tetragonal ScBN2 [I-42d] / r2SCANh / calculated band gap 2.20 eV
La3Nb3Mo7S23 [C2/m] / r2SCAN+rVV10 / calculated band gap 0.00 eV
triclinic LiZnBO3 [P-1] / HSE06 / calculated band gap 5.67 eV
dolomite-type BaTi(BO3)2 [R-3] / HSE06 / calculated band gap 4.23 eV
stannite Cu2ZnGeSe4 / r2SCAN / calculated band gap 0.09 eV [observed: Cu2ZnGeSe4 (I-4): band gap = 1.38 eV (powder, diffuse reflectance)]
cubic TiCoRuGe [F-43m] / r2SCAN / calculated band gap 0.00 eV
Ra2CaBr6 [P21/c] / HSE06 / calculated band gap 5.44 eV
monoclinic La2ThGeSe3 [Cc], start: r²SCAN / GW (G0W0 from r2SCAN) / calculated band gap 0.64 eV
HgCr2Se4 [Fd-3m] / HSE06 / calculated band gap 0.45 eV [observed: band gap = 0.3 eV (20 K, ARPES)]
Li2PdSb [F-43m] / r2SCAN / calculated band gap 0.00 eV
rhombohedral LiMg3Mn2H12 [R-3m] / r2SCAN / calculated band gap 0.00 eV
rhombohedral InNbF6 [R-3] / r2SCAN / calculated band gap 3.15 eV
antifluorite Li2Te / r2SCAN / calculated band gap 2.94 eV
tetragonal NaMnCrO4 [P4122] / r2SCAN+U / calculated band gap 1.55 eV
cubic CsTlBr3 [Fm-3m] / HSEsol / calculated band gap 0.89 eV
triclinic SrGa2SiSe6 [P1] / PBE / calculated band gap 2.13 eV
Lu2B4O8(C2O4) [C2] / HSE06 / calculated band gap 5.33 eV
monoclinic KPd3Br7 [P2] / HSE06 / calculated band gap 2.26 eV
tetragonal CsCu3O4 [P4/mmm] / r2SCAN / calculated band gap 0.63 eV
orthorhombic ZrCl2 [Pnma] / HSE06 / calculated band gap 1.02 eV
tetragonal LiAuO [I4/mmm] / r2SCAN / calculated band gap 1.35 eV
triclinic RbAu2Br7 [P-1] / HSE06 / calculated band gap 1.46 eV
tetragonal AgAlTe2 [P41212] / r2SCAN+rVV10 / calculated band gap 1.72 eV [observed: AgAlTe2 (I-42d): band gap = 2.27 eV (300 K, room-temperature measurement quoted from Tell et al.)]
monoclinic Li3OsO4 [C2/c] / r2SCAN / calculated band gap 1.39 eV